B2 AgMg by r²SCAN -> volume per atom 18.0 A^3/atom [measured: volume = 17.64 Å³/atom (diffraction)]
Al2LuLaO6 in R32, No. 155, biaxially strained by +2.4% in the (0001) plane by PET-MAD-S 1.6 (machine-learned potential) -> strain energy Es 16.89 meV atom⁻¹, direction-averaged in-plane stress σip (positive for tension) 10.45 GPa
ordered Ge0.25Si0.75 in P3m1, No. 156, biaxially strained by +1.5% in the (0001) plane by HSE06@PBE -> calculated direct band gap 0.937 eV
AlGa2ScO6 in Cm, No. 8, biaxially strained by -1.5% in the (100) plane by GGA-PBE (remark: doubtful) -> directionally averaged hole effective mass (harmonic mean) 2.349 m0
Cd3SSeTe in P3m1, No. 156 by PET-OMat-S (machine-learned potential) -> formation energy from the elements -0.55 eV/atom
SnHgSTe in P4/mmm, No. 123 by MACE-MPA-0 (machine-learned potential) -> volume per atom 27.8 A^3/atom
AgBiPCl, sheet, +1% biaxial strain in its plane by rSCAN (remark: doubtful) -> ionisation energy 4.22 eV
TaScO4 in I4_1/a, No. 88, sheared by +3.38% between the [110] and [001] axes by GGA-PBE -> directionally averaged hole effective mass (harmonic mean) 1.810 m0, strain energy Es 0.038 meV atom⁻¹, shear stress component 0.011 GPa